compound, space group, case, method, remark, result, experiment
ZrPd3Ge2Si2, #6, -, PBEsol, -, density of states within about 0.2 eV of the Fermi energy 0.366 states/eV per atom; Hill-averaged shear modulus G_H 31.60 GPa; Young's modulus (Voigt–Reuss–Hill average) 88.06 GPa; isotropic Poisson ratio (VRH) 0.393; longitudinal sound velocity v_l (polycrystalline) 4.723 km s⁻¹; S-wave velocity of the polycrystalline material 1.981 km s⁻¹, -
Sc3HfCd4 intermetallic, #123, -, HSE03+SOC, -, density of states within about 0.2 eV of the Fermi energy 0.666 states/eV per atom, -
molybdenum vanadium nitride Mo2VN, #194, -, vdW-DF-cx, -, density of states within about 0.2 eV of the Fermi energy 0.772 states/eV per atom, -
chromium molybdenum boride CrMoB2, #38, -, PBEsol, -, density of states within about 0.2 eV of the Fermi energy 0.583 states/eV per atom; mean carrier speed at the Fermi energy 4.112 10⁵ m/s, -
Ru2Ga2Ge, P-3m1, on the lattice of Co2Ga2Ge, r2SCAN, -, density of states within about 0.2 eV of the Fermi energy 0.387 states/eV per atom, -
Pt6InAl intermetallic, #123, -, SCAN, -, density of states within about 0.2 eV of the Fermi energy 0.599 states/eV per atom, -
barium ruthenium iron sulfide Ba2RuFeS6, #225, -, TASK, -, density of states within about 0.2 eV of the Fermi energy 0.359 states/eV per atom; DOS spin polarization near E_F -60.29 %; maximum local spin moment 3.629 μB, -
In2AgAu3Sn3 intermetallic, #156, "+6.75% shear, axes [11-20] and [0001]", OFR2, doubtful, density of states within about 0.2 eV of the Fermi energy 0.317 states/eV per atom, -
InGa2, I4/mmm, +3% uniaxial strain along [100], HSE06, "doubtful: the k-mesh, or the interpolation on it, may be too coarse", density of states within about 0.2 eV of the Fermi energy 0.322 states/eV per atom; mean carrier speed at the Fermi energy 13.18 10⁵ m/s, -
Au5Zn intermetallic, #189, uniaxial strain ∥ [0001]: -1.5%, TM, -, density of states within about 0.2 eV of the Fermi energy 0.275 states/eV per atom, -
MnFeCo2Pd4, Pmm2, on the lattice of MnFeCo2Ni4, r2SCAN, -, density of states within about 0.2 eV of the Fermi energy 0.521 states/eV per atom; DOS spin polarization near E_F -32.46 %; maximum local spin moment 3.593 μB, -
HfTiGe, P4/nmm, -, HSEsol, -, density of states within about 0.2 eV of the Fermi energy 0.541 states/eV per atom, -
zirconium chromium antimonide Zr6CrSb2, #189, uniaxial strain ∥ [1-100]: -1.5%, optB86b-vdW, -, density of states within about 0.2 eV of the Fermi energy 0.912 states/eV per atom, -
CoNi intermetallic, #129, -, r2SCAN, -, density of states within about 0.2 eV of the Fermi energy 0.873 states/eV per atom; mean carrier speed at the Fermi energy 3.477 10⁵ m/s; DOS spin polarization near E_F -66.86 %; maximum local spin moment 1.941 μB; μ_orb of the most magnetic element 0.079 μB, "CoNi (alloy, Fm-3m): ordered moment 1.8 μB (for Co, neutron diffuse scattering)"
Au2CdGeSe2Te2, #42, -, r2SCAN, -, density of states within about 0.2 eV of the Fermi energy 0.071 states/eV per atom, -
niobium iron arsenide NbFeAs, #189, -, v2-sregTM, not the ground state, density of states within about 0.2 eV of the Fermi energy 0.767 states/eV per atom; DOS spin polarization near E_F -2.59 %; maximum local spin moment 1.424 μB, -
V3PtN, Pm-3m, -, PBEsol, -, density of states within about 0.2 eV of the Fermi energy 0.911 states/eV per atom; Hill-averaged shear modulus G_H 139.1 GPa; Young's modulus (Voigt–Reuss–Hill average) 356.6 GPa; C11 486.3 GPa; C12 166.5 GPa; C44 126.6 GPa, -
1T-TiSeS, P3m1, -, r²SCAN+rVV10, -, density of states within about 0.2 eV of the Fermi energy 0.169 states/eV per atom; mean carrier speed at the Fermi energy 2.780 10⁵ m/s; Hill-averaged shear modulus G_H 26.62 GPa; Young's modulus (Voigt–Reuss–Hill average) 65.00 GPa; C11 133.5 GPa; C12 29.70 GPa, -
technetium silver fluoride TcAgF6, #148, -, LDA, "doubtful: the average over energy may be far from the value at the Fermi level itself, and can even change the other way", density of states within about 0.2 eV of the Fermi energy 1.661 states/eV per atom, -
Pd3Sn, Fm-3m, on the lattice of Ni3Sn, r2SCAN, -, density of states within about 0.2 eV of the Fermi energy 0.303 states/eV per atom; mean carrier speed at the Fermi energy 10.88 10⁵ m/s, -
nickel silver copper oxide NiAg2CuO4, #10, -, PBEsol+SOC, -, density of states within about 0.2 eV of the Fermi energy 0.598 states/eV per atom; maximum local spin moment 0.632 μB; highest atom-resolved orbital moment m_L in absolute value 0.052 μB, -
hafnium ditelluride (HfTe2), #186, -1.6% (0001) biaxial strain, WC, -, density of states within about 0.2 eV of the Fermi energy 0.299 states/eV per atom, -
Ba2DyBiO6, Fm-3m, at 8 GPa, r2SCAN, "doubtful: the average over energy may be far from the value at the Fermi level itself, and can even change the other way", density of states within about 0.2 eV of the Fermi energy 0.319 states/eV per atom, -
silver iridium bromide Ag2IrBr6, #148, -, HISS, -, density of states within about 0.2 eV of the Fermi energy 0.826 states/eV per atom, -